MnNi₃Ga₂ in P3̄m1 was studied in DFT (r2SCAN), where its lattice constant a equals 4.069 Å, its lattice constant c equals 5.028 Å, its density equals 8.533 g/cm³ and its mean distance to the nearest neighbour equals 2.455 Å. Within DFT (PBEsol), GaAl₂PAs₂ in I4̄m2 (under biaxial strain of +3.6% in the (001) plane) is found to have a lattice constant a of 4.108 Å, a lattice constant c of 16.14 Å, a density of 3.712 g/cm³, a mean distance to the nearest neighbour of 2.446 Å, a shortest distance from As to its first shell of neighbours of 2.471 Å and a longest distance from As to its first shell of neighbours of 2.478 Å. Within hybrid DFT (HSE06), orthorhombic tridymite (silica) in C222₁ is found to have a lattice constant a of 5.028 Å, a lattice constant b of 8.853 Å, a lattice constant c of 8.352 Å, a density of 2.147 g/cm³, a mean distance to the nearest neighbour of 1.606 Å and a shortest distance from O to its first shell of neighbours of 1.602 Å. When it is measured, a = 5.034, b = 8.755, c = 8.212 Å (diffraction, on the paper's own axes) and the density is 2.26 g/cm³ (α-tridymite). cubic perovskite cesium magnesium chloride was studied in DFT (r2SCAN), where its lattice constant a equals 5.078 Å, its density equals 3.341 g/cm³, its mean distance to the nearest neighbour equals 2.750 Å, its shortest distance from Mg to its first shell of neighbours equals 2.539 Å and its longest distance from Mg to its first shell of neighbours equals 2.539 Å. In the lab, CsMgCl3 (hexagonal, CsNiCl3 type, P63/mmc) shows a density of 3.07 g/cm³ (single crystal, directly measured density).